First-principles data

Task: estimate the DFT (r2SCAN) result for rhombohedral Al₅PBi₂Sb₂ (space group No. 160) ((0001) in-plane biaxial strain of +0.8%).
Answer: lowest optical phonon at the zone centre (negative if imaginary) 31.04 cm⁻¹

Q: What does DFT-PBEsol give for monoclinic SrSnSe₂ (space group No. 8) (remark: doubtful: the gap is so narrow that the bands may be inverted)?
A: The mean electron mass is 0.14 m_e.

Q: What does M06-2X give for PtPdSe4 (space group P21/c) (+4.5% biaxial strain in the (001) plane, other dimensions held)?
A: The theoretical smallest direct gap is 3.800 eV.

Task: estimate the hybrid DFT (HSE06) result for rhombohedral Cd₄BeSeTe₄ (space group No. 160).
Answer: energy of formation -0.55 eV/atom

Task: estimate the Tersoff (force field) result for GaN (uniaxially strained by +2.4% along [11̄00]).
Answer: volume 11.5 Å³/atom
Experiment gives unstrained GaN (P63mc) a volume of 11.52 Å³/atom (diffraction).

Q: What does DFT-PBEsol give for tetragonal Sr₂MnO₂F₂ (space group No. 139) (lattice parameters set to Sr₂CuO₂F₂ values)?
A: The lowest optical phonon at the zone centre (negative if imaginary) is 122.8 cm⁻¹.

Q: What does DFT (r2SCAN) give for tetragonal TiIr?
A: The density is 13.41 g/cm³, the mean distance to the nearest neighbour is 2.701 Å, the lattice constant a is 2.927 Å, the lattice constant c is 3.471 Å and the mean distance from the Ir site to its 12 nearest neighbours is 2.776 Å.
Experimentally, it has a = 2.915, c = 3.468 Å (tetragonally distorted CsCl type).

Task: estimate the hybrid DFT (HSE06) result for hexagonal CaNi₃Zn₂ (space group No. 191) (remark: doubtful: it includes the strain energy of another functional's geometry).
Answer: energy of formation -0.21 eV/atom

Q: What does DFT (r2SCAN) give for B2NP (space group P3m1) (+1% biaxial strain in the (10-10) plane) (remark: without LO-TO splitting)?
A: The top optical phonon is 943 cm-1.

Task: estimate the DFT (r2SCAN) result for RhNiCu6 (space group P4/mmm).
Answer: resistivity from phonons at 300 K (in the basal plane) 7.730 μΩ cm, resistivity from phonons at 300 K (along c) 7.040 μΩ cm, electron-phonon coupling constant λ 0.181 and electrons' mean free path at 300 K 13.73 nm

Q: What does DFT-PBEsol give for Cs2V2TeSSe4 (space group P1)?
A: The energy of formation is -0.82 eV/atom.

Task: estimate the DFT-PBEsol result for monoclinic Sc₂HfZrN₂O₄ (space group No. 5).
Answer: lowest optical phonon at the zone centre (negative if imaginary) 45.30 cm⁻¹, mean electronic relative permittivity 6.393 and long-wavelength refractive index (mean over directions) 2.528

Q: What does DFT (LDA) give for trigonal HfSnS₂Te₂ (space group No. 164)?
A: The volume is 24.5 Å³/atom.

Task: estimate the DFT-PBEsol result for monoclinic Sn₃SiGe₄ (space group No. 8) (uniaxially strained by +3% along [001]).
Answer: density of states within about 0.2 eV of the Fermi level 0.130 states/eV per atom, energy relative to the unstrained cell 5.609 meV/atom and uniaxial stress, positive in tension 2.199 GPa

Q: What does WC give for tetragonal MgHg₃S₄ (space group No. 121) (remark: doubtful: it includes the strain energy of another functional's geometry)?
A: The energy of formation is -0.51 eV/atom.

Q: What does PET-OMat-S (machine-learned potential) give for rhombohedral KMg₂Cd₂P₃ (space group No. 166)?
A: The lowest optical phonon at the zone centre (negative if imaginary) is 49.36 cm⁻¹.

Task: estimate the DFT (r2SCAN) result for orthorhombic Tl₂Au₂Se₃S (space group No. 38).
Answer: density of states within about 0.2 eV of the Fermi level 0.050 states/eV per atom

Task: estimate the BLYP+U+D3(BJ) result for monoclinic CuAg₂C₃N₃Se₂S (space group No. 8) (remark: doubtful: it includes the strain energy of another functional's geometry).
Answer: energy of mixing from CuAg2C3N3S3 and CuAg2C3N3Se3 in the Cm structure 0.561 meV/atom

Task: estimate the mBEEF result for monoclinic Au₂TeS₃ (space group No. 9) (remark: doubtful).
Answer: hole mass (harmonic mean over directions) 0.814 m_e

Q: What does PET-OMAD-S (machine-learned potential) give for triclinic Mo₃WO₁₂ (space group No. 1) ((001) in-plane biaxial strain of -3%)?
A: The volume is 12.9 Å³/atom.

Q: What does DFT-PBEsol give for monoclinic YSc₂Al₂N₅ (space group No. 8)?
A: The theoretical band gap is 0.47 eV.

Task: estimate the PET-MAD-S 1.6 (machine-learned potential) result for tetragonal Cs₂CaMgSb₂ (space group No. 115).
Answer: shear modulus (Hill average) 11.87 GPa, Young's modulus (Hill average) 29.42 GPa, elastic constant C11 40.06 GPa, elastic constant C12 6.42 GPa, elastic constant C13 12.20 GPa and elastic constant C33 28.14 GPa

Q: What does MACE-MPA-0 (machine-learned potential) give for trigonal TaVN (space group No. 157)?
A: The bulk modulus is 250 GPa.

Q: What does BEEF-vdW give for Ti4Ga3Hg (space group I4/mmm)?
A: The volume is 16.7 Å³/atom.